Calculated properties

At the r²SCAN level, the (110) surface of Pd2AuZn in Fm-3m (4.4 Å film) shows a mean distance to the nearest neighbour of 2.613 Å, a distance between the film's outermost nuclei of 2.686 Å and a shortest distance between two atoms of 2.573 Å.
At the GGA-PBEsol level, orthorhombic VWIrRh5 in Amm2 shows a density of states within about 0.4 eV of the Fermi level of 0.658 states/eV per atom, a shear modulus (Hill average) of 166.5 GPa, a Young's modulus (Hill average) of 424.8 GPa, a highest zone-centre vibration of the computed cell of 262.3 cm⁻¹, an energy of mixing from W2IrRh5 and V2IrRh5 in the Amm2 structure of -3.500 meV/atom and a Poisson's ratio (Hill average) of 0.276.
At the r2SCAN+D3(BJ)+SOC level, neutral V_Sr in tetragonal SrAuZn2Sn in I4mm (25-atom cell, μi = μi(pure element)) shows a formation energy of 3.7 eV.
At the HSE level, Ag_Cd in tetragonal CdBi2 in I4_122 (site fraction 1/8) shows a density of states within about 0.4 eV of the Fermi level of 0.384 states/eV per atom.
At the MACE-MPA-0+D3(BJ) (machine-learned potential) level, Re_Ti in ramsdellite-type TiO2 (site fraction 1/8) shows a substitution energy of 6.0 eV.
At the LDA level, rhombohedral ZrPtNiPd3 in R3m shows a formation energy of -0.5 eV/atom.
At the r²SCAN level, the (010) surface of Pt5In2 in Cccm (12.2 Å film) shows a surface energy of 1.7 J/m2.
At the TASK level, trigonal MgAcReO6 in P312 shows a hole mass (harmonic mean over directions) of 2.026 m_e.
According to GGA-PBEsol, the (001) surface of LaIrIn2 in Cmcm (8.1 Å film) has a density of states within about 0.2 eV of the Fermi level of 0.728 states/eV per atom.
At the HLE17 level, the (100) facet of monoclinic InGa2P3 in C2 (film 17.7 angstroms in thickness) shows an electron affinity of 4.7 eV.
According to MS0, Sb_Ti in tetragonal Li2Ag2TiS4 in I-42m (site fraction 1/4) (remark: doubtful: it includes the strain energy of another functional's geometry) has a substitution energy of 5.7 eV.
According to LDA, a neutral Al-on-As antisite in GaAlAsSb in P3m1 (36-atom cell) (remark: doubtful: the moment doesn't fit the electron count, so bands are partly filled on this k-mesh) has a net spin moment of the cell of 0.857 μB and a largest spin moment on one atom of 0.190 μB.
According to mBJ, a neutral Zn vacancy in rock-salt ZnO in Fm-3m (32-atom cell) has a net spin moment of the cell of 2 μB and a largest spin moment on one atom of 0.174 μB.
At the r²SCAN level, Cd_In (site 1 of 2) in orthorhombic ordered In0.5Al0.5N in Pmm2 (site fraction 1/12) shows a lattice constant a of 3.270 Å, a lattice constant b of 10.19 Å, a lattice constant c of 4.605 Å, a mean distance from the doped site to its 4 nearest neighbours of 2.210 Å and a change in volume per atom of 0.022 %.
According to MACE-MPA-0+D3(BJ) (machine-learned potential), a sheet of Hf2SSe3 in P21/m (2 layers) has a cleavage energy of 0.5 J/m2.
At the HISS+SOC level, the (001) facet of monoclinic BeTlBr3 in C2/m (film 5.4 angstroms in thickness) shows an ionization potential of 7.7 eV.
According to HSE, Hf_Ti (site 2 of 4) in monoclinic Ti5NbC3 in C2/m (site fraction 1/20) has a density of states within about 0.4 eV of the Fermi level of 0.402 states/eV per atom.
According to HSE, Ca_Ga in wolframite-type GaTaO4 in P2/c (site fraction 1/4) has a theoretical widest gap near the Fermi level of 4.407 eV, a theoretical gap between filled and empty levels of 0.517 eV, a net spin moment of the cell of 1 μB and a largest spin moment on one atom of 0.274 μB. When undoped GaTaO4 (P2/c) is measured, the band gap is 4.61 eV (powder, diffuse reflectance).
At the MVS level, the (100) facet of tetragonal CsKS in P4/nmm (film 12.6 angstroms in thickness) shows an electron affinity of 0.5 eV.
According to LDA, the (110) facet of monoclinic AgAsO3 in C2/m (film 4.1 angstroms in thickness) has a theoretical band gap of 1.5 eV.
At the HISS level, the (10-10) facet of rhombohedral LiOsF6 in R-3 (film 4.6 angstroms in thickness) (remark: doubtful: it includes the strain energy of another functional's geometry) shows a surface energy of 0.2 J/m2.
According to PBEsol+U, Sb substituting for Al in Mn2CoAl in F-43m (25% Sb) (remark: doubtful: the cell isn't fully relaxed) has a net spin moment of the cell of 38.71 μB and a largest spin moment on one atom of 4.230 μB.
At the HSE level, monoclinic Ni6Mn5Fe in C2/m shows a magnetic moment of 2.2 μB/atom.
At the HSE level, a neutral Co-on-Pt antisite in Fe3Co4Pt in I4/mmm (32-atom cell, from the pure elements) (remark: doubtful: it includes the strain energy of another functional's geometry) shows a formation energy of -0.1 eV.
At the PET-OMAD-S (machine-learned potential) level, the (101) surface of NbRh in P4/mmm (4.6 Å film) (remark: doubtful: the cells may differ in a second way, such as a distortion that only some of them made, so their differences needn't come from the stated change) shows a surface energy of 2.1 J/m2.
According to GGA-PBEsol, Rb_Sr in double perovskite Sr2CoNbO6 in Fm-3m (site fraction 1/8) (remark: doubtful) has a net spin moment of the cell of 0.334 μB and a largest spin moment on one atom of 0.066 μB.
According to PET-MAD-S 1.6 (machine-learned potential), a neutral Te vacancy (3-fold site) in Sn2Te3 in R-3m (35-atom cell, Sn-rich) (remark: doubtful: it includes the strain energy of another functional's geometry) has a formation energy of 0.7 eV.
According to SevenNet-0 (machine-learned potential), tetragonal V2Fe4Ni5Pt in I4mm has a formation energy of -0.1 eV/atom.
At the rev-vdW-DF2 level, triclinic ordered GeTe0.75S0.25Se in P1 shows a hole mass (harmonic mean over directions) of 1.307 m_e.
At the r²SCAN level, the (110) surface of MgLa2N2 in I4/mmm (10.6 Å film) shows a mean distance to the nearest neighbour of 2.309 Å, a distance between the film's outermost nuclei of 7.817 Å and a shortest distance between two atoms of 2.211 Å.
According to PBEsol+DMFT, monoclinic MnCr2Co6Ge3 in C2/m has a largest lasting moment of a d shell in the paramagnet of 3.380 μB and a largest instantaneous moment of a d shell of 3.564 μB.
At the GGA-PBEsol level, tetragonal Fe4Ga3Ge in P4/mmm shows a density of states within about 0.4 eV of the Fermi level of 1.025 states/eV per atom, a spin polarisation near the Fermi level of -38.09 % and a largest spin moment on one atom of 0.723 μB.